Nb2SiC [P4/mmm, tetragonal] / DFT (PBE) (remark: without LO-TO splitting) / highest phonon wavenumber at q = 0 (without LO–TO splitting) 485 cm⁻¹
β-Si3N4 [P63/m], (0001) surface, 7.3 Å film / PBEsol+D3(BJ) / ionization potential 5.82 eV
zinc-blende GaP [F-43m, cubic], (110) facet, film 3.8 angstroms in thickness / HSE06@PBE / ionization potential 6.03 eV [experiment: ionisation energy 6.01 eV ((110) face)]
B2AlP2As [P3m1], (11-20) surface, 7.0 Å film / r2SCAN+D3(BJ) / ionization potential 5.62 eV
ordered W0.5Mo0.5S2 [P-6m2, hexagonal], chlorine on the sulfur site (ClS) (next to 3 W), on 1 of 16 sublattice sites / DFT (PBE) (remark: doubtful: it includes the strain energy of another functional's geometry) / substitutional energy 1.62 eV
SnGe2C3 [Imm2, orthorhombic], (010) facet, 20.0 Å film with H-terminated surfaces / DFT (PBE) / ionization potential 4.23 eV
rutile-type MnF2 / DFT (PBE) / maximum spin magnetic moment on a single atom 4.883 Bohr magnetons [experiment: ordered moment 5 μB (rutile, for Mn)]
ordered Mg0.5Zn0.5Te [P3m1, trigonal], arsenic on the tellurium site (AsTe) (site 5 of 6), As doping level: 16.7% / WC (remark: doubtful) / total spin moment m_s of the cell 0.137 Bohr magnetons / maximum spin magnetic moment on a single atom 0.044 Bohr magnetons
Zr2CN [P4/mmm, tetragonal], neutral carbon vacancy (VC), 32-atom supercell / DFT (PBEsol) / mean outward relaxation of the nearest neighbours around the defect 0.082 angstrom / largest host-atom relaxation distance 0.089 angstrom
ordered Mg0.5Zn0.5Se [P63mc, hexagonal] / PBE+D3(BJ) / hole eff. mass (directional harmonic avg.) 0.355 m0
HfZr2TiO8 [I-4], neutral Ti-on-Zr antisite (8-fold site), 24-atom cell, from the pure elements / DFT (PBEsol) / E_f 2.27 eV
InGaBi2, (001) film, about 15 Å thick, with P for the outermost Bi / DFT (PBE) / electron work function 5.23 eV
LiHg3, slab cut parallel to the (0001) plane, thickness ~7 Å, Cu replacing the outermost Hg atoms / AM05 / electron work function 3.42 eV
TiNbS4 [Cmmm] / RPBE / density of states at the Fermi level 0.512 states/eV per atom
TaMo2 [Fmmm, orthorhombic] / AM05 / calculated energy band gap 0.00 eV
WMo [C2/m], V substituting for W (next to 4 Mo and 4 W), 1 in 12 / r2SCAN meta-GGA / substitutional energy -0.50 eV
TaNbP2 [Pc], neutral P vacancy (site 1 of 2), 32-atom cell, from the pure elements / DFT (PBEsol) / E_f 4.57 eV
ordered Ga0.5Al0.5As0.75Sb0.25 [R3m, rhombohedral] / DFT (PBEsol) / cell length a 4.091 angstrom / c 40.15 angstrom
LiAg2Al [Fm-3m, cubic], neutral lithium vacancy (VLi), 32-atom supercell / r2SCAN meta-GGA / mean outward relaxation of the nearest neighbours around the defect -0.073 angstrom / largest host-atom relaxation distance 0.073 angstrom
ordered Hf0.5Zr0.5, slab cut parallel to the (11-20) plane, thickness ~10 Å, Mg replacing the outermost Hf atoms / r2SCAN+SOC / calculated energy band gap 0.00 eV
Sc2AsPO8 [I-4m2, tetragonal] / SevenNet-l3i5 (machine-learned potential) / atomic volume 11.4 Å³ per atom
Cd2ZnS2Se [Imm2, orthorhombic] / DFT (PBEsol) / calculated smallest valence-to-conduction band gap at the same k-point 1.002 eV
layered LiCoO2 [R-3m], neutral O interstitial, under +2% of biaxial strain in the (0001) plane, 28-atom cell, from the pure elements / DFT (PBE) / E_f 1.56 eV
KHgAs [P63/mmc, hexagonal], gallium on the mercury site (GaHg), on 1 of 8 sublattice sites / DFT (PBEsol) (remark: doubtful: the moment doesn't fit the electron count, so bands are partly filled on this k-mesh) / total spin moment m_s of the cell 0.551 Bohr magnetons / maximum spin magnetic moment on a single atom 0.047 Bohr magnetons